Calculated properties

We ran r2SCAN+rVV10 on InS (indium monosulfide) (C2/m) and found that its smallest principal value of the conduction-band effective mass tensor is 0.20 m₀, its largest principal value of the conduction-band effective mass tensor is 0.49 m₀, its m*_DOS,e is 0.55 m₀, its energy separation to the next conduction band at the CBM is 2.05 eV, its minimum interband spacing to the next-higher band over near-edge electron states is 1.86 eV and its minimum eigenvalue of the hole effective-mass tensor is 0.27 m₀. In experiments on InS (orthorhombic, Pnnm), the electron mass is 0.4 m_e. We ran r²SCAN on CdTe (cadmium telluride) and found that its smallest principal value of the conduction-band effective mass tensor is 0.101 m₀, its largest principal value of the conduction-band effective mass tensor is 0.101 m₀, its m*_DOS,e is 0.095 m₀, its energy separation to the next conduction band at the CBM is 3.91 eV, its minimum eigenvalue of the hole effective-mass tensor is 0.596 m₀ and its hole effective mass in the heaviest direction is 0.596 m₀. Experimentally, CdTe (F-43m) has an electron mass of 0.11 m_e (298 K) and a hole mass of 0.72 mₑ (of the heavy hole). When the rubidium calcium iodide RbCaI3 (Pnma) is calculated with r²SCAN, the smallest principal value of the conduction-band effective mass tensor is 0.98 m₀, the largest principal value of the conduction-band effective mass tensor is 1.81 m₀, the m*_DOS,e is 2.12 m₀, the energy separation to the next conduction band at the CBM is 0.04 eV, the minimum interband spacing to the next-higher band over near-edge electron states is 0.00 eV and the energy separation between the CBM and the opposite-spin conduction band edge is 0.00 eV. We ran a calculation of effective masses (r2SCAN on LDA's structure, without spin-orbit coupling) on CaGeN2 (P212121) and found that its smallest principal value of the conduction-band effective mass tensor is 0.35 m₀, its largest principal value of the conduction-band effective mass tensor is 0.36 m₀, its m*_DOS,e is 0.35 m₀, its energy separation to the next conduction band at the CBM is 0.84 eV, its minimum interband spacing to the next-higher band over near-edge electron states is 0.73 eV and its avg. mh* is 1.45 m₀. We ran GGA-PBEsol on Ac2MgO4 (Cmce) and found that its smallest principal value of the conduction-band effective mass tensor is 0.47 m₀, its largest principal value of the conduction-band effective mass tensor is 0.83 m₀, its m*_DOS,e is 0.58 m₀, its energy separation to the next conduction band at the CBM is 1.59 eV, its minimum interband spacing to the next-higher band over near-edge electron states is 1.43 eV and its minimum eigenvalue of the hole effective-mass tensor is 0.78 m₀. When HfSe3 (hafnium triselenide) (P21/m) is calculated with r2SCAN+rVV10, the smallest principal value of the conduction-band effective mass tensor is 0.13 m₀, the largest principal value of the conduction-band effective mass tensor is 7.91 m₀, the m*_DOS,e is 2.00 m₀, the energy separation to the next conduction band at the CBM is 0.32 eV, the minimum interband spacing to the next-higher band over near-edge electron states is 0.18 eV and the energy separation between the CBM and the opposite-spin conduction band edge is 0.00 eV. We ran r²SCAN on Ga2GeTe (P-4m2) and found that its smallest principal value of the conduction-band effective mass tensor is 0.22 m₀, its largest principal value of the conduction-band effective mass tensor is 0.27 m₀, its m*_DOS,e is 0.57 m₀, its energy separation to the next conduction band at the CBM is 0.68 eV, its minimum interband spacing to the next-higher band over near-edge electron states is 0.63 eV and its minimum eigenvalue of the hole effective-mass tensor is 0.33 m₀. When the lithium iron antimonide Li4FeSb2 (P4122) is calculated with r²SCAN, the smallest principal value of the conduction-band effective mass tensor is 1.29 m₀, the largest principal value of the conduction-band effective mass tensor is 1.95 m₀, the m*_DOS,e is 2.10 m₀, the energy separation to the next conduction band at the CBM is 0.00 eV, the minimum interband spacing to the next-higher band over near-edge electron states is 0.00 eV and the energy separation between the CBM and the opposite-spin conduction band edge is 0.00 eV. When B2SeS (P3m1) is calculated with r²SCAN, the smallest principal value of the conduction-band effective mass tensor is 0.35 m₀, the largest principal value of the conduction-band effective mass tensor is 1.37 m₀, the m*_DOS,e is 3.15 m₀, the energy separation to the next conduction band at the CBM is 0.91 eV, the minimum interband spacing to the next-higher band over near-edge electron states is 0.54 eV and the minimum eigenvalue of the hole effective-mass tensor is 0.32 m₀. When the lithium barium arsenide Li2BaAs2 (I4/mmm) is calculated with r2SCAN+rVV10, the smallest principal value of the conduction-band effective mass tensor is 0.22 m₀, the largest principal value of the conduction-band effective mass tensor is 0.78 m₀, the m*_DOS,e is 0.77 m₀, the energy separation to the next conduction band at the CBM is 4.60 eV, the minimum interband spacing to the next-higher band over near-edge electron states is 4.04 eV and the energy separation between the CBM and the opposite-spin conduction band edge is 0.00 eV. We ran r²SCAN on inverse perovskite lithium barium hydride and found that its smallest principal value of the conduction-band effective mass tensor is 0.43 m₀, its largest principal value of the conduction-band effective mass tensor is 0.43 m₀, its m*_DOS,e is 0.88 m₀, its energy separation to the next conduction band at the CBM is 2.33 eV, its minimum interband spacing to the next-higher band over near-edge electron states is 2.13 eV and its minimum eigenvalue of the hole effective-mass tensor is 0.42 m₀. When YCuSeS (P3m1) is calculated with r²SCAN, the smallest principal value of the conduction-band effective mass tensor is 0.646 m₀, the largest principal value of the conduction-band effective mass tensor is 7.399 m₀, the m*_DOS,e is 3.353 m₀, the energy separation to the next conduction band at the CBM is 2.02 eV, the minimum eigenvalue of the hole effective-mass tensor is 0.602 m₀ and the hole effective mass in the heaviest direction is 1.091 m₀. We ran r²SCAN on the cesium gallium selenide CsGaSe2 (C2/c) and found that its smallest principal value of the conduction-band effective mass tensor is 0.46 m₀, its largest principal value of the conduction-band effective mass tensor is 7.66 m₀, its m*_DOS,e is 1.92 m₀, its energy separation to the next conduction band at the CBM is 0.90 eV, its minimum interband spacing to the next-higher band over near-edge electron states is 0.44 eV and its energy separation between the CBM and the opposite-spin conduction band edge is 0.00 eV. When the strontium bismuth oxide SrBi2O4 (C2/m) is calculated with GGA-PBEsol, the smallest principal value of the conduction-band effective mass tensor is 0.26 m₀, the largest principal value of the conduction-band effective mass tensor is 6.44 m₀, the m*_DOS,e is 1.23 m₀, the energy separation to the next conduction band at the CBM is 0.42 eV, the minimum interband spacing to the next-higher band over near-edge electron states is 0.23 eV and the minimum eigenvalue of the hole effective-mass tensor is 1.36 m₀. When Li2SiN2 (P-3m1) is calculated with a calculation of effective masses (r2SCAN on HSE06's structure, without spin-orbit coupling), the smallest principal value of the conduction-band effective mass tensor is 0.27 m₀, the largest principal value of the conduction-band effective mass tensor is 0.97 m₀, the m*_DOS,e is 0.61 m₀, the energy separation to the next conduction band at the CBM is 3.76 eV, the minimum interband spacing to the next-higher band over near-edge electron states is 3.65 eV and the avg. mh* is 0.91 m₀. When InSn2I5 (I4/mcm) is calculated with r²SCAN, the smallest principal value of the conduction-band effective mass tensor is 0.21 m₀, the m*_DOS,e is 0.97 m₀, the energy separation to the next conduction band at the CBM is 1.11 eV, the minimum interband spacing to the next-higher band over near-edge electron states is 0.60 eV, the minimum eigenvalue of the hole effective-mass tensor is 0.83 m₀ and the hole effective mass in the heaviest direction is 1.05 m₀. We ran r²SCAN on Ga4GeS4 (I-4) and found that its smallest principal value of the conduction-band effective mass tensor is 0.20 m₀, its largest principal value of the conduction-band effective mass tensor is 0.22 m₀, its m*_DOS,e is 0.20 m₀, its energy separation to the next conduction band at the CBM is 2.20 eV, its minimum interband spacing to the next-higher band over near-edge electron states is 1.97 eV and its minimum eigenvalue of the hole effective-mass tensor is 1.34 m₀. When WMoTe3Se (Pm) is calculated with a calculation of effective masses (r2SCAN on HSE06's structure, without spin-orbit coupling), the smallest principal value of the conduction-band effective mass tensor is 0.61 m₀, the largest principal value of the conduction-band effective mass tensor is 1.92 m₀, the m*_DOS,e is 1.38 m₀, the energy separation to the next conduction band at the CBM is 0.32 eV, the minimum interband spacing to the next-higher band over near-edge electron states is 0.29 eV and the avg. mh* is 0.97 m₀. We ran r2SCAN+rVV10 on Hg2UO4 (P2/m) and found that its smallest principal value of the conduction-band effective mass tensor is 2.55 m₀, its largest principal value of the conduction-band effective mass tensor is 9.65 m₀, its m*_DOS,e is 5.40 m₀, its energy separation to the next conduction band at the CBM is 0.23 eV, its minimum interband spacing to the next-higher band over near-edge electron states is 0.12 eV and its minimum eigenvalue of the hole effective-mass tensor is 0.95 m₀. When InI (indium(I) iodide) (Cmcm) is calculated with r²SCAN, the smallest principal value of the conduction-band effective mass tensor is 0.18 m₀, the largest principal value of the conduction-band effective mass tensor is 0.53 m₀, the m*_DOS,e is 0.44 m₀, the energy separation to the next conduction band at the CBM is 0.94 eV, the minimum interband spacing to the next-higher band over near-edge electron states is 0.77 eV and the energy separation between the CBM and the opposite-spin conduction band edge is 0.00 eV. When Rb3YP2 (Ibam) is calculated with r²SCAN, the smallest principal value of the conduction-band effective mass tensor is 0.41 m₀, the largest principal value of the conduction-band effective mass tensor is 0.46 m₀, the m*_DOS,e is 0.41 m₀, the energy separation to the next conduction band at the CBM is 0.83 eV, the minimum interband spacing to the next-higher band over near-edge electron states is 0.73 eV and the minimum eigenvalue of the hole effective-mass tensor is 0.58 m₀. We ran r²SCAN on the magnesium beryllium selenide MgBeSe2 (I-42d) and found that its smallest principal value of the conduction-band effective mass tensor is 0.36 m₀, its largest principal value of the conduction-band effective mass tensor is 0.49 m₀, its m*_DOS,e is 0.39 m₀, its energy separation to the next conduction band at the CBM is 0.52 eV, its minimum interband spacing to the next-higher band over near-edge electron states is 0.52 eV and its minimum eigenvalue of the hole effective-mass tensor is 0.82 m₀. When the thallium platinum hafnium sulfide Tl2PtHfS4 (I4/mcm) is calculated with GGA-PBE, the smallest principal value of the conduction-band effective mass tensor is 0.16 m₀, the largest principal value of the conduction-band effective mass tensor is 1.13 m₀, the m*_DOS,e is 1.06 m₀, the energy separation to the next conduction band at the CBM is 0.52 eV, the minimum interband spacing to the next-higher band over near-edge electron states is 0.39 eV and the minimum eigenvalue of the hole effective-mass tensor is 0.55 m₀. When ZnSiAsP (Pmm2) is calculated with r²SCAN, the smallest principal value of the conduction-band effective mass tensor is 0.18 m₀, the largest principal value of the conduction-band effective mass tensor is 0.33 m₀, the m*_DOS,e is 0.27 m₀, the energy separation to the next conduction band at the CBM is 1.79 eV, the minimum interband spacing to the next-higher band over near-edge electron states is 0.19 eV and the minimum eigenvalue of the hole effective-mass tensor is 0.13 m₀.